Computed values

| Formula | Symmetry | System | Functional | Remark | Result | experiment |
|---|---|---|---|---|---|---|
| TiNbVN3 | C2/m | - | MACE-MPA-0 (machine-learned potential) | - | VRH shear modulus G 114.0 GPa; isotropic Young's modulus in the Voigt–Reuss–Hill (VRH) scheme 297.9 GPa; Γ-point frequency of the computational cell's topmost phonon branch 563.2 cm-1; energy relative to the Imm2 ordering 16.45 meV per atom; polycrystalline Poisson's ratio ν (Hill average) 0.306; polycrystalline longitudinal sound velocity 7.819 km/s | - |
| O3-ScNaO₂ | - | +1.5% (0001) biaxial strain | PBEsol | - | average volume per atom 11.9 Å^3/atom | unstrained ScNaO2 (R-3m): volume 11.77 Å³/atom (diffraction) |
| GeSi₃O₈ | Cmmm, No. 65 | +1.6% (001) biaxial strain | r²SCAN+rVV10 | - | average volume per atom 8.3 Å^3/atom | - |
| NbW₃S₄Te₄ | Pm, No. 6 | - | PBE | - | near-Fermi-level density of states (DOS, window half-width ≈ 0.4 eV) 0.352 states/eV per atom | - |
| Re₄GdP₁₂ | Im3̄, No. 204 | - | PBE+U | - | average volume per atom 16.4 Å^3/atom | - |
| 2H-AlCuO₂ | - | -2.4% (0001) biaxial strain | r2SCAN | - | lowest zone-centre optic mode frequency (negative when imaginary) 77.66 cm-1 | - |
| ZnMgO₂ | R3̄m, No. 166 | - | PBEsol | - | density 5.299 g/cm3; mean nearest-neighbor separation 2.111 Å; a 3.006 Å; cell length c 14.62 Å; shortest Zn nearest-neighbor distance 2.139 Å | - |
| Sn₂TiS₅Se | P3m1, No. 156 | uniaxial [0001] strain of +0.75% | PBE+D3(BJ) | - | a 3.596 Å; cell length c 17.41 Å; density 4.468 g/cm3; mean nearest-neighbor separation 2.538 Å; shortest Ti–neighbor distance in the first coordination shell 2.435 Å; maximum first-shell bond length around titanium 2.598 Å | - |
| Cd4SeTe3 | R3m | - | PBE | - | a 4.616 Å; cell length c 45.16 Å; density 5.450 g/cm3; mean nearest-neighbor separation 2.798 Å; shortest Te–neighbor distance in the first coordination shell 2.848 Å; maximum first-shell bond length around tellurium 2.872 Å | - |
| Heusler TiFe2Sn | Fm-3m | -1.5% biaxial strain in the (001) plane | PBE | doubtful | near-Fermi-level density of states (DOS, window half-width ≈ 0.2 eV) 0.123 states/eV per atom | - |
| ZrHfO₄ | P4̄m2, No. 115 | +1.6% (001) biaxial strain | PBE | doubtful | hole eff. mass (directional harmonic avg.) 1.436 m_e | - |
| GaInScN₃ | I4mm, No. 107 | - | PBE | doubtful | hole eff. mass (directional harmonic avg.) 0.738 m_e | - |
| LiI | Fm3̄m, No. 225 | - | HSE06@PBE | - | computed minimum direct band gap 5.244 eV | band gap 5.9 eV |
| defect chalcopyrite HgGa2S4 | I-4 | - | WC | - | computed energy gap 1.58 eV | band gap 2.84 eV (single crystal, photoelectric measurements) |
| Ir₃RhO₈ | Cmmm, No. 65 | +1% (001) biaxial strain | vdW-DF | - | average volume per atom 11.4 Å^3/atom | - |
| Ta₂O₅ | Cmmm, No. 65 | uniaxial [100] strain of +0.8% | PBE | - | hole eff. mass (directional harmonic avg.) 2.125 m_e | - |